DFT results

formula & symmetry & case & theory & remark & result & experiment \\
\hline
MgCuP (magnesium copper phosphide) & Pnma & - & r2SCAN+rVV10 & - & calculated bandgap energy 0.19 eV & - \\
LiSrH$_3$ (lithium strontium hydride) & P6$_3$/mmc & - & GW (G0W0@r2SCAN) & - & calculated bandgap energy 4.49 eV & - \\
Pb$_2$XeI$_2$F$_2$ & I4/mmm & - & r2SCAN+rVV10 & - & average volume per atom 30.7 Å3/atom & - \\
K4Sn & Im-3m & - & r2SCAN+rVV10 & - & ΔH$_f$ -0.06 eV atom⁻¹ & - \\
LuOI (lutetium oxide iodide) & P4/nmm & - & r2SCAN+D4 & - & ρ 7.67 g/cm^3; energy above the convex hull of competing phases -80 meV per atom & - \\
Li$_5$Ni$_2$H$_{13}$ (lithium nickel hydride) & Cm & - & r2SCAN & - & ΔH$_f$ -0.25 eV atom⁻¹ & - \\
PbBeO$_3$ (lead beryllium oxide) & C2/m & - & r2SCAN & - & calculated min. direct gap 1.32 eV & - \\
KCu$_2$(SO$_4$)$_2$(OH)·H$_2$O & Cm & - & r2SCAN+rVV10 & - & ΔH$_f$ -1.39 eV atom⁻¹ & - \\
KSbS3 & Amm2 & - & r2SCAN+rVV10 & - & average volume per atom 29.5 Å3/atom & - \\
K$_3$CrMn$_2$P$_3$ (potassium chromium manganese phosphide) & C2/m & - & r2SCAN & - & magnetization M 0.00 μB per atom & - \\
CsTlF3 & Fm-3m & - & HSE06 & - & calculated bandgap energy 3.19 eV & - \\
KNiO$_2$ (potassium nickel oxide) & P4/nmm & - & r2SCAN & - & ρ 3.85 g/cm^3; cohesion energy 3.96 eV atom⁻¹ & - \\
cubic cadmium monosulfide & F$\bar{4}$3m & - & the Wannier-Mott model (on r2SCAN's masses and permittivity) & - & calculated exciton binding energy included in the optical gap 0.05 eV & - \\
RbGeSi$_2$As$_3$ & Cmc2$_1$ & - & r2SCAN & - & modulus of rigidity 16 GPa; E-modulus 40 GPa & - \\
V5As3 & Pnma & no spin & r2SCAN+rVV10 & - & bulk modulus B$_0$ 170 GPa & - \\
FeCoRh$_2$ intermetallic & Fm$\bar{3}$m & - & r2SCAN & - & ρ 10.09 g/cm^3; energy above the convex hull of competing phases 23 meV per atom; cohesion energy 5.17 eV atom⁻¹; DOS at the Fermi level 0.70 per eV per atom & - \\
KLiBeF$_4$ (potassium lithium beryllium fluoride) & P6$_3$ & - & r2SCAN & - & bulk modulus B$_0$ 38 GPa & - \\
Sr$_2$Sb$_3$ (strontium antimonide) & I4/mmm & - & r2SCAN & - & magnetization M 0.00 μB per atom & - \\
SnGe$_2$P$_4$ & I$\bar{4}$ & - & HSE06 & - & calculated min. direct gap 1.37 eV & - \\
LiSiBO4 & I-4 & - & r2SCAN & - & average volume per atom 9.4 Å3/atom & volume 9.29 Å³/atom (diffraction) \\
KFe2TcS4 & Cm & - & r2SCAN+rVV10 & the magnetic order is undecided & maximum on-site magnetic moment 2.69 Bohr magnetons; spontaneous magnetization 0.00 T & - \\
La$_3$Ni$_4$Zn$_4$ intermetallic & Immm & - & PBE & - & magnetization M 0.00 μB per atom & - \\
Ti$_{15}$Ga$_2$Sn$_3$ intermetallic & Cm & - & PBE & - & ρ 5.79 g/cm^3; cohesion energy 4.99 eV atom⁻¹; DOS at the Fermi level 1.02 per eV per atom & - \\
ferroelectric lithium metatantalate & - & - & PBE & - & ΔH$_f$ -2.71 eV atom⁻¹ & formation enthalpy -1419.2 kJ/mol (hexagonal, 298 K) \\
LaB2C2 & P4/mbm & - & r2SCAN & - & average volume per atom 11.6 Å3/atom & volume 11.55 Å³/atom (diffraction) \\
vanadium(IV) oxide(B) & - & - & r2SCAN+U & - & maximum on-site magnetic moment 1.06 Bohr magnetons; spontaneous magnetization 0.34 T; spin polarization ratio at the Fermi energy (absolute value) 100 %; energy of the lowest non-ferromagnetic order relative to the ferromagnetic state 6 meV per magnetic atom & - \\
Fe3Sb & P63/mmc & - & r2SCAN & - & ρ 8.36 g/cm^3; cohesion energy 4.06 eV atom⁻¹; DOS at the Fermi level 0.462 per eV per atom & - \\
Ba$_2$CoMnO$_6$ (barium cobalt manganese oxide) & C2/m & - & r2SCAN+U & - & ρ 6.27 g/cm^3; energy above the convex hull of competing phases 41 meV per atom; DOS at the Fermi level 0.27 per eV per atom & - \\
Bi$_2$Ge$_2$Te$_5$ & P3m1 & - & r2SCAN & - & average volume per atom 32.4 Å3/atom & - \\
Sc$_2$PtC (scandium platinum carbide) & P6$_3$/mmc & - & r2SCAN & - & magnetization M 0.00 μB per atom & - \\
KNa$_3$H$_4$ (potassium sodium hydride) & Pm$\bar{3}$m & - & r2SCAN & - & ΔH$_f$ -0.24 eV atom⁻¹ & - \\
K$_2$SiAs$_2$ & Ibam & - & r2SCAN+rVV10 & - & bulk modulus B$_0$ 26 GPa & - \\